DFT results

rock-salt calcium monoselenide by rev-vdW-DF2 (remark: without LO-TO splitting) => highest Γ-point phonon frequency 183 cm⁻¹ [expt.: highest zone-centre phonon = 168 cm⁻¹ (single crystal, infrared reflection)]
Ge3Si (No. 115), under +1.5% shear between [100] and [001] by PBEsol (remark: without LO-TO splitting) => highest Γ-point phonon frequency 397 cm⁻¹
La2MnTiO6 (No. 225) by PBEsol (remark: without LO-TO splitting) => highest Γ-point phonon frequency 751 cm⁻¹
Au3Cd (No. 221) by vdW-DF-C09 (remark: without LO-TO splitting) => highest Γ-point phonon frequency 167 cm⁻¹
YPb2TaO6 (No. 38), +4.5% axial strain along [010] at fixed cross-section by PET-OMAD-S (machine-learned potential) (remark: without LO-TO splitting) => highest Γ-point phonon frequency 759 cm⁻¹
wurtzite SiGe (No. 186), -2.25% [1-100] uniaxial strain by Tersoff (force field) (remark: without LO-TO splitting) => highest Γ-point phonon frequency 461 cm⁻¹ [expt.: Si0.5Ge0.5 (diamond-type random alloy, Fd-3m): highest zone-centre phonon = 490 cm⁻¹ (film, 300 K, Raman scattering)]
2H-SnS2 (P-3m1), +2.4% biaxial strain in the (0001) plane, other dimensions held by PBE+D3(BJ) (remark: without LO-TO splitting) => highest Γ-point phonon frequency 319 cm⁻¹ [expt.: unstrained SnS2 (P-3m1): highest zone-centre phonon = 339 cm⁻¹ (single crystal, room-temperature far-infrared reflectivity)]
1T-NbSe2 (P-3m1), -3% biaxial strain in the (0001) plane, other dimensions held by rev-vdW-DF2 (remark: without LO-TO splitting) => highest Γ-point phonon frequency 314 cm⁻¹
fluorite-type Al2Cu by EAM (force field) (remark: without LO-TO splitting) => highest Γ-point phonon frequency 322 cm⁻¹
CaCu5-type SrCu5, -1% isotropic strain within the (0001) plane by PBEsol (remark: without LO-TO splitting) => highest Γ-point phonon frequency 255 cm⁻¹
Sc3InN4 (No. 221) by r2SCAN (remark: without LO-TO splitting) => highest Γ-point phonon frequency 546 cm⁻¹
PdSi (Pm-3m), at 1.5 GPa by PBE (remark: without LO-TO splitting) => highest Γ-point phonon frequency 149 cm⁻¹
Li2PdGa (No. 216) by optB88-vdW (remark: without LO-TO splitting) => highest Γ-point phonon frequency 422 cm⁻¹
Sc2TiAlO6 (No. 123) by MACE-MPA-0 (machine-learned potential) (remark: without LO-TO splitting) => highest Γ-point phonon frequency 734 cm⁻¹
Hg2SSe (No. 115) by PBEsol (remark: without LO-TO splitting) => highest Γ-point phonon frequency 227 cm⁻¹
YSc2BN4 (I4/mmm) by PBEsol (remark: without LO-TO splitting) => highest Γ-point phonon frequency 901 cm⁻¹
In3GaP4 (No. 8) by PBE (remark: without LO-TO splitting) => highest Γ-point phonon frequency 327 cm⁻¹
cupric selenide (CuSe) (No. 131) by LDA (remark: without LO-TO splitting) => highest Γ-point phonon frequency 275 cm⁻¹ [expt.: CuSe (hexagonal CuSe, P63/mmc): highest zone-centre phonon = 262 cm⁻¹ (powder, micro-Raman spectroscopy)]
Bi3SbS6 (No. 166) by PBE+D3(BJ) (remark: without LO-TO splitting) => highest Γ-point phonon frequency 270 cm⁻¹
CsCuS2 (Cmcm) by PBEsol (remark: without LO-TO splitting) => highest Γ-point phonon frequency 401 cm⁻¹
CdHgTe2 (No. 156) by PET-OMat-S (machine-learned potential) (remark: without LO-TO splitting) => highest Γ-point phonon frequency 130 cm⁻¹
NaTlO (P63mc), +1% biaxial strain in the (0001) plane by PET-OMat-S (machine-learned potential) (remark: without LO-TO splitting) => highest Γ-point phonon frequency 389 cm⁻¹
PbBiSbTe4 (I-4m2) by MACE-MPA-0 (machine-learned potential) (remark: without LO-TO splitting) => highest Γ-point phonon frequency 109 cm⁻¹
HfTiW2Mo2 (No. 44) by PET-MAD-S 1.6 (machine-learned potential) (remark: without LO-TO splitting) => highest Γ-point phonon frequency 327 cm⁻¹
boron nitride (BN), two-dimensional (2D) nanosheet, biaxially strained in plane by +1.5% by MACE-MPA-0 (machine-learned potential) (remark: without LO-TO splitting) => highest Γ-point phonon frequency 716 cm⁻¹
titanium(IV) oxide (TiO2) (No. 137) by r2SCAN (remark: without LO-TO splitting) => highest Γ-point phonon frequency 671 cm⁻¹ [expt.: TiO2 (rutile, P42/mnm): highest zone-centre phonon = 826 cm⁻¹ (B2g, highest Raman-active mode)]
β-GaSe (P63/mmc), -0.8% biaxial strain in the (0001) plane by PET-OMat-S+D3(BJ) (machine-learned potential) (remark: without LO-TO splitting) => highest Γ-point phonon frequency 303 cm⁻¹ [expt.: unstrained GaSe (hexagonal layered (beta), P63/mmc): highest zone-centre phonon = 306.4 cm⁻¹ (single crystal, Raman scattering)]
InAlO3 (No. 160) by MACE-MPA-0 (machine-learned potential) (remark: without LO-TO splitting) => highest Γ-point phonon frequency 674 cm⁻¹
HgMnS2 (No. 156) by LDA (remark: not the ground state; without LO-TO splitting) => highest Γ-point phonon frequency 312 cm⁻¹
Sn2InAl3O8 (No. 8) by SevenNet-0 (machine-learned potential) (remark: without LO-TO splitting) => highest Γ-point phonon frequency 813 cm⁻¹
W2PtAl5 (No. 123) by MACE-MPA-0 (machine-learned potential) (remark: without LO-TO splitting) => highest Γ-point phonon frequency 322 cm⁻¹
RuAg (No. 123) by SevenNet-0 (machine-learned potential) (remark: without LO-TO splitting) => highest Γ-point phonon frequency 217 cm⁻¹